According to HSEsol, Ge2 Pb1 Si1 (C2/m, no. 12) (under uniaxial strain of +3% in the [010] direction) has a calculated Eg of 0.0 eV.

At the HSEsol level, Ti4Bi2Sb5As (Amm2) (+1.2% biaxial strain in the (010) plane) shows a calculated Eg of 0.0 eV.

According to SCAN0, Hg1 Pb1 S1 (P3m1, no. 156) has a calculated Eg of 0.9 eV.

According to HSE06 hybrid DFT, Al3 In2 N3 P2 (R3m, no. 160) has a calculated Eg of 0.0 eV.

According to r2SCAN+SOC, Bi2 La1 Li1 (P4/nmm, no. 129) (at the lattice parameters of LaPdBi2) has a calculated Eg of 0.0 eV.

Measurements on MgGeN2 (Pna21) find a band gap of 4.28 eV (film, optical transmittance). According to AM05, MgGeN2 (R-3m) (-1.5% biaxial strain in the (10-10) plane) has a calculated Eg of 2.5 eV.

At the HSE06 hybrid DFT level, Co1 Ge2 Hf2 Pt1 (P3m1, no. 156) shows a calculated Eg of 0.0 eV.

According to TM, Cu1 Sc1 Zn1 Zr1 (P4mm, no. 99) has a calculated Eg of 0.0 eV.

At the DFT (PBEsol) level, Ba2AuAs (Fm-3m) shows a calculated Eg of 0.5 eV.

At the PBE0 level, GeN3Cl (P21/m) shows a calculated Eg of 4.6 eV.

At the HISS+SOC level, Sc6As2PSe3 (C2/m) shows a calculated Eg of 0.0 eV.

According to v2-sregTM, Ag1 Cu1 In2 Te4 (I-42m, no. 121) has a calculated Eg of 0.1 eV.

At the r2SCANh level, C4 Ge1 Sn5 (I-4, no. 82) shows a calculated Eg of 1.0 eV.

According to HSE12s, Mn1 Rh2 Sc1 (P4/mmm, no. 123) has a calculated Eg of 0.0 eV.

At the r2SCAN+SOC level, dolomite-type BaB2SnO6 shows a calculated Eg of 4.6 eV.

At the evGW0@PBEsol level, Co4 Ge3 Si1 V4 (P-43m, no. 215) (P = 8 GPa) shows a calculated Eg of 1.0 eV.

When InS (Pnnm) is measured, the band gap is 1.9 eV (orthorhombic). At the r2SCAN meta-GGA level, orthorhombic indium monosulfide (remark: doubtful: it relaxed to a cell whose proportions differ from the given one's by over 8%) shows a calculated Eg of 1.8 eV.

At the HSE06 hybrid DFT level, NiAg2SnTe4 (I-42m) (remark: doubtful: the run may have ended in a false, metastable or unconverged electronic or spin state) shows a calculated Eg of 0.0 eV.

According to HSE06 hybrid DFT, Ni1 Pd4 (I4/mmm, no. 139) (+2% axial strain along [110] at fixed cross-section) has a calculated Eg of 0.0 eV.

At the DFT (PBEsol) level, Au1 C1 N1 O1 (R-3, no. 148) (P = 4 GPa) shows a calculated Eg of 1.8 eV.

According to r2SCAN meta-GGA, Ag1 Ga1 Hg2 Te4 (I-42m, no. 121) (ε_biax = -1.2% in the (001) plane) (remark: doubtful: the gap is so narrow that the bands may be crossed or inverted) has a calculated Eg of 0.1 eV.

At the GW (G0W0 from r2SCAN) level, Hg1 Na2 Se2 (I4/mmm, no. 139) (ε_biax = -0.8% in the (001) plane) shows a calculated Eg of 2.8 eV.

At the B3LYP level, Cs1 Ir1 Se2 (P6_3/mmc, no. 194) shows a calculated Eg of 2.3 eV.

At the HSE12s level, In4 P1 Sb3 (P-4m2, no. 115) shows a calculated Eg of 0.3 eV.

At the HSE06+D3 level, Br2 H1 Y1 (P6_3/mmc, no. 194) (ε_biax = +2.4% in the (0001) plane) shows a calculated Eg of 4.6 eV.

At the optB88-vdW level, Cr1 Mn2 Ni1 (P4/mmm, no. 123) (under uniaxial strain of +0.75% in the [100] direction) (remark: doubtful) shows a calculated Eg of 0.0 eV.

At the DSH+SOC level, LaInF6 (Fm-3m) shows a calculated Eg of 12.2 eV.

At the PBEsol+SOC level, Ge1 Pb5 Sn2 (Pm, no. 6) (ε_biax = +1.5% in the (001) plane) shows a calculated Eg of 0.0 eV.

According to PBEsol+DMFT, RhNi (P4/mmm) has a calculated Eg of 0.0 eV.

At the HISS level, Ir5 Pt3 (P4/mmm, no. 123) shows a calculated Eg of 0.0 eV.

In the lab, unstrained Li2O (Fm-3m) shows a band gap of 8.0 eV. At the HSE12s level, lithium oxide (P4_2/mnm, no. 136) (under uniaxial strain of +0.75% in the [100] direction) shows a calculated Eg of 5.5 eV.

At the optB88-vdW level, Al1 As3 Ga1 In1 (C222_1, no. 20) shows a calculated Eg of 0.5 eV.